Within LDA, BiSbSe<sub>2</sub>Te (R3m, No. 160) is found to have a lowest zone-center optical phonon frequency (negative if imaginary) of 52.40 1/cm.
AlTiNbO<sub>6</sub> (P4<sub>2</sub>nm, No. 102) (+1% uniaxial strain parallel to [110]) was studied in rSCAN, where its computed smallest valence-to-conduction band gap at the same k-point equals 2.362 eV.
Within PBEsol, K<sub>5</sub>Cl<sub>3</sub>Br<sub>2</sub> (R-3m, No. 166) (sheared by +1.2% between the [0001] and [11-20] axes) is found to have a computed energy band gap of 4.51 eV.
ZnSnO<sub>2</sub> (P4mm, No. 99) was studied in PBE+D3(BJ), where its V/N equals 16.8 Å^3/atom.
hcp Ni (P6<sub>3</sub>/mmc, No. 194) was studied in TPSS, where its magnetization M equals 0.63 μB/atom. Experiment gives Ni (Fm-3m) a saturation moment per atom of 0.6 μB (bulk value).
Within HSEsol, In<sub>2</sub>GaAs<sub>3</sub> (I-4m2, No. 119) (under biaxial strain of -1.2% in the (001) plane) is found to have a computed energy band gap of 0.55 eV.
MgZnO<sub>2</sub> (R-3m, No. 166) (under biaxial strain of +2% in the (0001) plane) was studied in rigid-ion Morse (force field), where its V/N equals 9.5 Å^3/atom.
Pb2CdSn3Te6 (P4/mmm) was studied in optB86b-vdW, where its compression modulus equals 45 GPa.
An atomically thin sheet of InS (uniaxial strain of -0.75% in the sheet plane, transverse to the shortest primitive vector) was studied in TPSS, where its ionisation energy equals 6.48 eV.
SnMoS4 (P2/m) was studied in r2SCAN+rVV10, where its V/N equals 20.9 Å^3/atom.
Within PBE, Ti<sub>2</sub>Nb<sub>3</sub>VN<sub>6</sub> (P3m1, No. 156) is found to have a mean density of states in a window of roughly ±0.4 eV centred on E<sub>F</sub> of 0.498 states/eV per atom.
Within r2SCAN, AgCu<sub>2</sub>Al<sub>3</sub> (P2/m, No. 10) is found to have a V/N of 14.3 Å^3/atom.
Within r2SCAN+D3(BJ), Sr<sub>2</sub>CaMoO<sub>6</sub> (I4/m, No. 87) is found to have a m<sub>e</sub>* of 1.04 m_0.
Within LAK, HfZrTi<sub>2</sub>O<sub>8</sub> (C2/m, No. 12) (under biaxial strain of +1% in the (100) plane) is found to have a directionally averaged hole effective mass (harmonic mean) of 1.988 m_0.
Within SevenNet-l3i5 (machine-learned potential), PtAuIn<sub>2</sub>Ge<sub>2</sub> (R-3m, No. 166) is found to have a c<sub>44</sub> of 8.89 GPa.
Within r2SCAN+rVV10, delta-HfN is found to have a mean density of states in a window of roughly ±0.2 eV centred on E<sub>F</sub> of 0.296 states/eV per atom, an average v<sub>F</sub> of 11.14 10⁵ m/s, a G<sub>Hill</sub> of 171.5 GPa, a VRH-averaged elastic modulus E of 429.6 GPa, a c<sub>11</sub> of 634.7 GPa and a c<sub>12</sub> of 116.3 GPa. When HfN (Fm-3m) is measured, the shear modulus is 141 GPa (isotropic average), the Young's modulus is 464 GPa (NaCl type), the C11 is 679 GPa (rock salt) and the C12 is 119 GPa (295 K, neutron scattering).
Within r2SCAN, Sn<sub>2</sub>GeSi<sub>5</sub> (P3m1, No. 156) is found to have a V/N of 23.5 Å^3/atom.
WMoCuAl<sub>5</sub> (P4/mmm, No. 123) was studied in SevenNet-l3i5 (machine-learned potential), where its lowest zone-center optical phonon frequency (negative if imaginary) equals 58.07 1/cm.
Hf3Zr2CN4 (R3m) was studied in PBE, where its mean density of states in a window of roughly ±0.2 eV centred on E<sub>F</sub> equals 0.300 states/eV per atom.
Within PET-OMat-S (machine-learned potential), MgLiSn (F-43m) is found to have a polycrystalline P-wave velocity of 3.958 km s⁻¹, a speed of sound (shear waves, polycrystal) of 1.784 km s⁻¹ and a Debye temperature from elastic constants of 214.2 K.
Within r2SCAN, orthorhombic PtSi (Pnma) is found to have a V/N of 15.1 Å^3/atom. Experiment gives it a volume of 14.95 Å³/atom (diffraction).
Pb<sub>4</sub>P<sub>2</sub>S<sub>5</sub>Te<sub>2</sub> (R-3m, No. 166) was studied in r2SCAN+rVV10 (remark: doubtful: the gap is so narrow that the bands may be inverted), where its directionally averaged hole effective mass (harmonic mean) equals 0.304 m_0.
CaCd<sub>2</sub>As<sub>2</sub> (P-3m1, No. 164) (keeping the CaCd<sub>2</sub>Sb<sub>2</sub> lattice) was studied in PBE+D3, where its computed energy band gap equals 0.00 eV.
Pb<sub>2</sub>LaNbO<sub>6</sub> (C2/m, No. 12) (under biaxial strain of +1% in the (010) plane, other dimensions fixed) was studied in MACE-MPA-0 (machine-learned potential), where its strain-induced change in total energy equals 2.093 meV per atom and its average in-plane stress (σ<sub>xx</sub> + σ<sub>yy</sub>)/2 (tensile > 0) equals 2.034 GPa.
CaMg<sub>2</sub>Sb<sub>2</sub> (P-3m1, No. 164) (uniaxial ε_[1-100] = +2.4%, ε<sub>⊥</sub> = 0) was studied in PBE, where its m<sub>e</sub>* equals 0.30 m_0.
Mg2HfZrO6 (P4/mmm) was studied in SevenNet-0 (machine-learned potential), where its V/N equals 13.8 Å^3/atom.
Within PW91, Ge<sub>5</sub>Si<sub>9</sub> (Cm, No. 8) is found to have a computed smallest valence-to-conduction band gap at the same k-point of 0.984 eV.
TiSi2O6 (C222) (-1% biaxial strain in the (001) plane) was studied in PBE, where its strain-induced change in total energy equals 1.217 meV per atom and its average in-plane stress (σ<sub>xx</sub> + σ<sub>yy</sub>)/2 (tensile > 0) equals -1.086 GPa.
BaPbHf2O6 (Amm2) was studied in rSCAN, where its directionally averaged hole effective mass (harmonic mean) equals 1.630 m_0.
Ga<sub>4</sub>PAs<sub>3</sub> (Amm2, No. 38) was studied in r2SCAN, where its V/N equals 22.1 Å^3/atom.
Within LDA, ZrSSe (P3m1) is found to have a computed energy band gap of 0.25 eV. Experiment gives ZrSSe (P-3m1) a band gap of 1.46 eV (single crystal, n-type, approximate).
Within PBEsol, AgO (R3m, No. 160) is found to have a computed energy band gap of 0.00 eV. Experiment gives AgO (P21/c) a band gap of 1.0 eV (lower end of a quoted experimental range).